## Er3Al5O12 garnet
BEEF-vdW results
E_form: -3.3 eV atom⁻¹

## Cu2ZnSnSe4 (I-42m)
vdW-DF3-opt2 results
atomic volume: 23 Å³ per atom
observed: volume 22.93 Å³/atom (diffraction)

## Ag (Fm-3m)
r²SCAN+rVV10 results
B0: 113 GPa
observed: bulk modulus 102 GPa

## α-strontium phosphate
PET-OMat, Reuss's bound at 300 K, on a structure that the potential relaxed and DFT didn't results
B0: 74 GPa
observed: bulk modulus 89.5 GPa (powder, room-temperature synchrotron XRD in multianvil press to 20 GPa)

## Ti2AlN MAX phase
PBE results
B0: 156 GPa
observed: bulk modulus 169 GPa (MAX phase)

## Ni3Sn4 (C2/m)
HSE06 results
elastic stiffness coefficient c33: 182 GPa
elastic stiffness coefficient c44: 76.9 GPa
elastic stiffness coefficient c66: 54.1 GPa

## Cs2Sb (Pnma)
r²SCAN+rVV10, corrected for spin-orbit coupling results
E_form: -0.6 eV atom⁻¹

## iridium disulfide (Pnma), r2SCAN-optimized structure
r²SCAN0 results
theoretical lowest direct bandgap: 1.94 eV
observed: optical gap 0.9 eV (298 K)

## wurtzite CdSe (P63mc)
PBEsol results
theoretical electronic band gap: 0.5 eV
observed: band gap 1.8 eV (295 K)

## geversite (platinum diantimonide)
HSE06+D3 results
theoretical electronic band gap: 0.2 eV
observed: band gap 0.1 eV (pyrite, indirect, optical absorption)

## CsYZnSe3 (Cmcm)
vdW-DF2 results
atomic volume: 33 Å³ per atom
observed: volume 29.82 Å³/atom (153 K, diffraction)

## IrSe2 (Pnma), on the r2SCAN structure
HSE06 with spin-orbit coupling results
theoretical lowest direct bandgap: 0.96 eV